Computed values

GaLaNiPRh (P4/nmm) was studied in r2SCAN meta-GGA, where its electrons per atom (filled shells, P 3p) equals 3.5 and its band centre from the Fermi level (filled shells, P 3p) equals -4.60 eV.
Al₃Pt₂Zn (Pmc2₁) was studied in r2SCAN meta-GGA, where its volume equals 15.0 Å³/atom.
Br₂CaClK (Cmcm) was studied in r2SCAN + spin-orbit coupling, where its valence spin splitting equals 0.00 meV, its valence spin splitting coefficient α equals 0.00 eV Å, its conduction spin splitting equals 0.00 meV and its conduction spin splitting coefficient α equals 0.00 eV Å.
Fe₃Si (Pm3̄m) was studied in r2SCAN meta-GGA, where its unscreened plasma energy of free electrons equals 5.49 eV, its lowest plasmon equals 20.14 eV, its plasmonic quality −ε1/ε2 at 633 nm equals 0.18, its sunlight absorbed by an opaque piece equals 39 %, its daylight through a 10 nm film equals 20 % and its mean interband ε2 from 800 to 2500 nm equals 27.
BaCaGa₂Si₂ (P6₃/mmc) was studied in r2SCAN meta-GGA, where its elastic constant (C11) equals 135 GPa, its elastic constant (C12) equals 35.2 GPa, its elastic constant (C13) equals 29.3 GPa, its elastic constant (C33) equals 76.9 GPa and its elastic constant (C44) equals 43.4 GPa.
Within r2SCAN meta-GGA, IrMnNi₂O₈ (Cmmm) is found to have a mean spins with what they induce (Ni) of 1.71 μB and a mean spins with what they induce (Mn) of 2.1 μB.
CeGe₃Rh (I4mm) was studied in r2SCAN meta-GGA, where its states at the Fermi level per eV per atom of its element (Ce 5d) equals 0.22, its states at the Fermi level per eV per atom of its element (Ce 4f) equals 0.44, its states at the Fermi level per eV per atom of its element (Rh 4d) equals 0.28, its states at the Fermi level per eV per atom of its element (Ge 4s) equals 0.037 and its states at the Fermi level per eV per atom of its element (Ge 4p) equals 0.17.
Cs₄MnSe₄ (Ccce) was studied in r2SCAN+rVV10, where its site moments (Mn) equals 3.14 μB and its site moments (Se) equals -0.07 μB.
Within r2SCAN meta-GGA, Zr3NiIrAuAl3 (P-6) is found to have a mean Bader basin volume (Zr) of 13.9 Å³, a mean Bader basin volume (Ni) of 25.1 Å³, a mean Bader basin volume (Ir) of 29.2 Å³, a mean Bader basin volume (Au) of 29.0 Å³ and a mean Bader basin volume (Al) of 10.2 Å³.
C6H6ClNO2S (Cc) was studied in r2SCAN+rVV10, where its volume equals 11.0 Å³/atom. Experiment gives it a volume of 11.77 Å³/atom (299 K, diffraction).
La3Bi2Te (Immm) was studied in r2SCAN+rVV10, where its mean Bader basin volume (La) equals 25.1 Å³, its mean Bader basin volume (Bi) equals 46.7 Å³ and its mean Bader basin volume (Te) equals 44.2 Å³.
Eu₂LiSi₃ (C2/m) was studied in r2SCAN meta-GGA, where its bulk modulus equals 55 GPa.